According to GGA-PBEsol, In2GeSiO7 (Cm) has an electron effective mass of 0.29 electron masses.

According to GGA-PBE, BaCu2SnSe4 (Ama2) (-3% biaxial strain in the (001) plane) has a calculated smallest direct gap of 0.402 eV. As measured, unstrained BaCu2SnSe4 (Ama2) has a band gap of 1.72 eV (powder).

At the MACE-MPA-0 (machine-learned potential) level, Zr2Ti2NbN5 (Immm) (+3% biaxial strain in the (100) plane, other dimensions held) shows an energy relative to the unstrained cell of 33.39 meV/atom and a mean in-plane stress, positive in tension of 14.99 GPa.

At the HSE level, a sheet of NiO (remark: doubtful: the k-mesh, or the interpolation on it, may be too coarse) shows a magnetic moment of 0.52 μB per atom.

At the r²SCAN level, MnP-type NiSi (Pnma, orthorhombic) (at 3 GPa) shows a volume of 11.7 Å³ per atom. Measurements on NiSi (Pnma) at ambient pressure find a volume of 12.10 Å³/atom (diffraction).

At the optB88-vdW level, VPtTe$_{4}$ (C2/m, monoclinic) shows a magnetic moment of 0.24 μB per atom.

At the GGA-PBEsol level, KCr$_{3}$O$_{8}$ (C2/m, monoclinic) shows a magnetic moment of 0.25 μB per atom.

According to HSE, VFeP2S6 (C2) (+2% biaxial strain in the (001) plane, other dimensions held) has a largest spin moment on one atom of 3.494 μB.